{"formula": "WP (tungsten monophosphide)", "sg": "P-6m2", "xc": "r2SCAN", "volume per atom [Å^3/atom]": 14.4, "lab value": "WP (Pnma): volume 14.39 Å³/atom (diffraction)"}
{"formula": "N4 Nb1 Ta2 Ti1", "sg": "P3m1", "case": "-0.5% biaxial strain in the (0001) plane", "xc": "PET-OMat-S (machine-learned potential)", "E_strained − E_unstrained [meV/atom]": 1.052, "average of the two in-plane principal stresses (tension taken as positive) [GPa]": -3.266}
{"formula": "Sn2GeSiO8", "sg": "Pmmm", "xc": "rigid-ion Morse (force field)", "lowest Γ-point phonon frequency excluding acoustic modes (imaginary reported as negative) [cm⁻¹]": -176.3}
{"formula": "CdO", "sg": "P42/mnm", "xc": "PBEsol", "mass density [g/cc]": 6.260, "⟨d_NN⟩ [Å]": 2.166, "a-axis length [Å]": 6.118, "length of lattice vector c [Å]": 3.640, "average of the 4 shortest interatomic distances from the Cd site [Å]": 2.198, "lab value": "CdO (cubic, Fm-3m): density 8.192 g/cm³"}
{"formula": "O2 Pb1 Zn1", "sg": "P4mm", "case": "-0.8% uniaxial strain along [110]", "xc": "vdW-DF-cx", "remark": "doubtful: it relaxed to a cell whose proportions differ from the given one's by over 8%", "E_strained − E_unstrained [meV/atom]": 0.554, "uniaxial stress (tension positive) [GPa]": -1.496}
{"formula": "La3 O6 Y1", "sg": "R-3", "case": "-1% biaxial strain in the (0001) plane", "xc": "PBE", "remark": "doubtful", "harmonic mean of the directional hole effective masses [m_0]": 2.788}
{"formula": "GeBiSb3Te7", "sg": "P3m1", "xc": "GW (G0W0@PBE)", "remark": "doubtful: the step to a band edge, which was taken from another method's bands, may not hold here", "computed bandgap energy [eV]": 0.32}
{"formula": "Hg2 Se1 Te1", "sg": "P-4m2", "case": "+3.6% shear strain between [110] and [001]", "xc": "PBE", "⟨d_NN⟩ [Å]": 2.763, "distance from tellurium to the closest atom in its first coordination shell [Å]": 2.841, "longest Te–neighbour distance in the first coordination sphere [Å]": 2.874}
{"formula": "Bi2 Se1 Te1", "sg": "P3m1", "case": "+2% biaxial strain in the (0001) plane", "xc": "PBE+D3(BJ)", "volume per atom [Å^3/atom]": 31.8}
{"formula": "Sb (elemental antimony)", "sg": "Fm-3m", "xc": "PBE", "mass density [g/cc]": 7.370, "⟨d_NN⟩ [Å]": 3.385, "a-axis length [Å]": 4.788, "average of the 12 shortest interatomic distances from the Sb site [Å]": 3.385, "lab value": "a = 4.61 Å (diffraction); Sb (alpha (grey), rhombohedral, R-3m): density 6.68 g/cm³ (298 K)"}
{"formula": "Mn1 Ni1 P2 S6", "sg": "C2", "case": "-2.4% biaxial strain in the (001) plane", "xc": "rev-vdW-DF2", "total magnetic moment per atom [μ_B/atom]": 0.30}
{"formula": "Ge3 O8 Zr1", "sg": "P-4m2", "xc": "PBEsol", "effective mass of electrons [m_0]": 0.36}
{"formula": "Hf1 O9 Sr3 Ti2", "sg": "P4/mmm", "case": "-2.4% uniaxial strain along [001]", "xc": "r2SCAN", "E_strained − E_unstrained [meV/atom]": 8.182, "uniaxial stress (tension positive) [GPa]": -8.753}
{"formula": "Fe2PdZn", "sg": "P4/mmm", "xc": "PBEsol", "remark": "not the ground state", "mass density [g/cc]": 9.122, "⟨d_NN⟩ [Å]": 2.562, "a-axis length [Å]": 3.072, "length of lattice vector c [Å]": 5.467, "average of the 14 shortest interatomic distances from the Fe site [Å]": 2.735}
{"formula": "delafossite AgAlO2", "sg": "R-3m", "case": "-2.4% uniaxial strain along [0001]", "xc": "PBE", "computed bandgap energy [eV]": 1.79, "lab value": "unstrained AgAlO2 (3-layer polytype, R-3m): band gap 3.2 eV (powder, diffuse reflectance)"}
{"formula": "BiSb3Te6", "case": "sheet", "xc": "PW91", "computed min. direct gap [eV]": 0.929}
{"formula": "ScTaO4", "sg": "P-4m2", "xc": "PBE", "volume per atom [Å^3/atom]": 10.8}
{"formula": "cubic SrTiO3", "sg": "Pm-3m", "xc": "PBEsol", "enthalpy of formation [eV per atom]": -3.24, "lab value": "formation enthalpy -1672.4 kJ/mol (298 K)"}
{"formula": "Ge1 N2 Sn1", "sg": "I-42d", "xc": "LDA", "remark": "doubtful: it includes the strain energy of another functional's geometry", "enthalpy of formation [eV per atom]": 0.11}
{"formula": "Ag2 Lu1 Ni1 O4", "sg": "C2/m", "xc": "PBE", "volume per atom [Å^3/atom]": 13.7}
{"formula": "K1 La1 O6 Ti1 Zr1", "sg": "I-4", "case": "+3% biaxial strain in the (001) plane", "xc": "LAK", "computed min. direct gap [eV]": 2.982}
{"formula": "Ag2MnF4", "sg": "I4/mmm", "case": "on the lattice of K2MnF4", "xc": "PBEsol", "⟨d_NN⟩ [Å]": 2.158, "average of the 9 shortest interatomic distances from the Ag site [Å]": 2.887}
{"formula": "BaCaCu2O4", "sg": "Amm2", "xc": "PBEsol+D3(BJ)", "density of states N(E) averaged over approximately E_F ± 0.2 eV [states/eV per atom]": 0.189}
{"formula": "InGaS2", "case": "sheet", "xc": "r2SCAN", "remark": "doubtful", "valence band maximum below the vacuum level [eV]": 6.78}
{"formula": "Al1 In1 N4 Sc2", "sg": "I-4m2", "xc": "AM05", "computed bandgap energy [eV]": 1.38}
{"formula": "luzonite-type AlGa3As4", "xc": "HSE06@PBE", "computed min. direct gap [eV]": 1.231, "lab value": "Ga0.75Al0.25As (alloy, F-43m): band gap 1.81 eV (film, 300 K, direct, reflectivity)"}
{"formula": "wurtzite CdSe", "sg": "P63mc", "xc": "PET-OMat-S (machine-learned potential)", "elastic stiffness constant C44 [GPa]": 14.03, "ν_H": 0.343, "polycrystalline P-wave velocity [km/s]": 3.531, "speed of sound (shear waves, polycrystal) [km/s]": 1.726, "θ_D^el [K]": 186.0, "lab value": "C44 13.2 GPa (at room temperature, on a single crystal), Poisson's ratio 0.37, longitudinal speed of sound 3.57 km/s (single crystal, low temperature, resonant Brillouin scattering), transverse speed of sound 1.59 km/s, Debye temperature 181 K"}
{"formula": "Cu2GaAlO4", "sg": "C2/m", "xc": "PET-OMat-S (machine-learned potential)", "volume per atom [Å^3/atom]": 10.8}
{"formula": "VSi2 (vanadium disilicide)", "sg": "I4/mmm", "xc": "vdW-DF-cx", "volume per atom [Å^3/atom]": 12.8, "lab value": "VSi2 (P6422): volume 12.82 Å³/atom (diffraction)"}
{"formula": "Cd3GaN", "sg": "Pm-3m", "xc": "PET-OMat-S (machine-learned potential)", "remark": "without LO-TO splitting", "highest optical phonon frequency at Γ [cm⁻¹]": 325}
{"formula": "Hf1 S1 Se1", "sg": "P-3m1", "xc": "PBEsol0", "computed bandgap energy [eV]": 1.43}
{"formula": "In1 O8 Sc3 Zn2", "sg": "Cm", "case": "+0.5% biaxial strain in the (010) plane", "xc": "PBE", "effective mass of electrons [m_0]": 0.33}